First-principles data

- NaVS2 (space group R3m), ε_[11-20] = -1%, uniaxial: DFT-PBEsol (remark: not the ground state) lattice parameter c 19.86 Å, ρ 3.247 g/cm3, ⟨dNN⟩ 2.519 Å, smallest first-neighbour distance of sulfur 2.420 Å, distance from S to its farthest first-shell neighbor 2.432 Å, mean transverse strain ε_trans 0.557 % [experiment: unstrained NaVS2 (R3m): a = 3.346, c = 21.02 Å (diffraction)]